When RbCuS in I4/mmm, no. 139 is calculated with r²SCAN, the volume is 32.8 Å³/atom.
We ran HISS+SOC on antiperovskite Sr3PbO (biaxially strained by +2% in the (110) plane, cell otherwise fixed) and found that its energy relative to the unstrained cell is 8.077 meV/atom and its mean in-plane stress, positive in tension is 2.231 GPa.
When Li2CdSnS3Se in Cm, no. 8 is calculated with WC (remark: doubtful: it includes the strain energy of another functional's geometry), the energy of formation is -0.85 eV/atom.
When zinc-blende beryllium sulfide (ε_biax = -1% in the (110) plane) is calculated with GGA-PBEsol, the volume is 14.0 Å³/atom.
Experimentally, PtGe (Pnma) has a = 5.732, b = 3.701, c = 6.088 Å (diffraction, on the paper's own axes). When MnP-type PtGe in Pnma (+1.5% biaxial strain in the (100) plane) is calculated with r²SCAN, the lattice constant a is 5.690 Å, the lattice constant b is 3.773 Å, the lattice constant c is 6.206 Å, the density is 13.35 g/cm³, the mean distance to the nearest neighbour is 2.480 Å and the shortest distance from Ge to its first shell of neighbours is 2.480 Å.
We ran GGA-PBEsol on Lu5YO9 in P3m1, no. 156 and found that its elastic Debye temperature is 320.7 K.
When CdNiC2O6 in R-3, no. 148 (ε_biax = -2% in the (0001) plane) is calculated with HSE, the net moment is 0.20 μB/atom.
We ran HSEsol on BaNiGa in P-6m2, no. 187 and found that its density of states within about 0.2 eV of the Fermi level is 0.839 states/eV per atom and its mean Fermi velocity is 3.654 10⁵ m/s.
We ran HSE on AlBAs2 in P-4m2, no. 115 (biaxially strained by +1% in the (001) plane, cell otherwise fixed) and found that its calculated smallest direct gap is 1.488 eV.
When In2GaAl3P6 in P31m, no. 157 is calculated with GGA-PBEsol (remark: without LO-TO splitting), the top optical phonon is 413 cm-1.
Experimentally, unstrained MgSiN2 (wurtzite-type superstructure, orthorhombic, Pna21) has a band gap of 5.6 eV (powder, X-ray absorption and emission spectroscopy). We ran DD-RSH-CAM on chalcopyrite MgSiN2 in I-42d (+1% biaxial strain in the (001) plane) and found that its calculated band gap is 5.74 eV.
When LaPt2Al2 in P4/mmm, no. 123 is calculated with GGA-PBEsol, the density of states within about 0.2 eV of the Fermi level is 0.620 states/eV per atom, the shear modulus (Hill average) is 41.22 GPa, the Young's modulus (Hill average) is 111.8 GPa, the elastic constant C11 is 176.2 GPa, the elastic constant C12 is 108.7 GPa and the elastic constant C13 is 82.97 GPa.